Computed values

Crystal, Symmetry, System, measured, Method, Remark, Result
Sn₆CSi₃, #160, -, -, PBEsol, -, energy of formation 0.35 eV per atom
BeZn3SeTe3, Pmm2, -, -, HSE06, -, energy of formation -0.62 eV per atom
NaKH₂, #160, -, -, DD-r2SCANH, -, calculated band gap 5.53 eV
MgPd₂Cu, #225, -, -, r2SCAN, -, volume 14.2 Å³ per atom
WNbFe, #74, -, -, HSE06, -, calculated band gap 0.00 eV
Ta₂PtPd, #65, "+1.5% biaxial strain in the (001) plane, other dimensions held", -, PBEsol, -, lowest optical phonon at the zone centre (negative if imaginary) 59.59 cm⁻¹
Ti₂VSi₂Ge, #65, -, -, AM05, doubtful: it includes the strain energy of another functional's geometry, energy of formation -0.52 eV per atom
Rb₂NaNbO₄, #121, -, -, SevenNet-l3i5+D3(BJ) (machine-learned potential), without LO-TO splitting, top optical phonon 789 cm⁻¹
Ba₂CuAl, #160, -, -, HSE06, -, volume 41.1 Å³ per atom
rock-salt TiC, Fm-3m, -, volume 10.13 Å³/atom (diffraction), HSE03, -, volume 10.0 Å³ per atom
BeMg₃S₄, #215, -, -, r2SCAN, -, mean electronic relative permittivity 4.054; long-wavelength refractive index (mean over directions) 2.014; birefringence (extraordinary less ordinary index) 0.000
Cs₂Te₅, #12, -, -, r2SCAN, without LO-TO splitting, top optical phonon 172 cm⁻¹
Ba2BiTaO6, R-3, -, -, SevenNet-0+D3(BJ) (machine-learned potential), -, volume 16.0 Å³ per atom
IrRhZnGa, #216, -, -, PBEsol, -, lowest optical phonon at the zone centre (negative if imaginary) 161.9 cm⁻¹
Zn₃Al₂Te₆, #146, -, -, r2SCAN, without LO-TO splitting, top optical phonon 315 cm⁻¹
AlB2-type tantalum diboride, -, "+2.4% biaxial strain in the (10-10) plane, other dimensions held", -, PET-MAD-S 1.6 (machine-learned potential), -, lowest optical phonon at the zone centre (negative if imaginary) 380.3 cm⁻¹
BaIrSiO6, P312, -, -, PBEsol, doubtful, shear modulus (Hill average) 39.37 GPa; Young's modulus (Hill average) 105.7 GPa; elastic constant C11 224.1 GPa; elastic constant C12 124.8 GPa; elastic constant C13 61.00 GPa; elastic constant C33 131.1 GPa
Cs₂PdPt₂Se₄, #69, -, -, r2SCAN, -, calculated band gap 0.99 eV
Ba₄MgTe₅, #166, -, -, rev-vdW-DF2, doubtful: it includes the strain energy of another functional's geometry, energy of formation -1.60 eV per atom
Mn₄Fe₂GeSi, #115, at 16 GPa, -, PET-OMat-S (machine-learned potential), -, volume 10.6 Å³ per atom
Ag3Co3SeS5, Cm, -, -, B3PW91, -, calculated band gap 1.41 eV
Li₂CaLa₃Co₃Cu₃, #5, -, -, optB88-vdW, doubtful: it includes the strain energy of another functional's geometry, energy of mixing from CaLaCoCu and LiLaCoCu in the Amm2 structure 12.62 meV/atom
SrTiP₂O₈, #12, -, -, r2SCAN, -, lowest optical phonon at the zone centre (negative if imaginary) 30.52 cm⁻¹; mean electronic relative permittivity 3.342; long-wavelength refractive index (mean over directions) 1.828
HgZn₂S₂Te, #156, -, -, WC, -, volume 24.3 Å³ per atom
TaCdI₄, #12, -, -, rVV10, "doubtful: the cells may be in different spin or electronic states, so their differences needn't come from the stated change; without LO-TO splitting", top optical phonon 159 cm⁻¹
ZrSe2, R-3m, -, -, GFN1-xTB (tight binding), doubtful: it relaxed to a cell whose proportions differ from the given one's by over 8%; without LO-TO splitting, top optical phonon 201 cm⁻¹
BaNiSn2, R-3m, -, -, r2SCAN, -, energy of formation -0.50 eV per atom
calcium peroxide, #15, -4.5% biaxial strain in the (001) plane, -, GW (G0W0@r2SCAN), -, calculated smallest direct gap 6.209 eV
HfTa2N, P4/nmm, -, -, HSE06, -, density of states within about 0.2 eV of the Fermi level 0.447 states/eV per atom; shear modulus (Hill average) 92.48 GPa; Young's modulus (Hill average) 244.5 GPa; elastic constant C11 302.4 GPa; elastic constant C12 187.6 GPa; elastic constant C13 174.2 GPa
WNi₄, #139, -, -, MACE-MPA-0 (machine-learned potential), -, bulk modulus 210 GPa
SrCd2As2O8, R-3, -, -, SevenNet-l3i5 (machine-learned potential), -, volume 13.6 Å³ per atom
Mg₂YAs₂, #164, -, -, HSE06, -, bulk modulus 70 GPa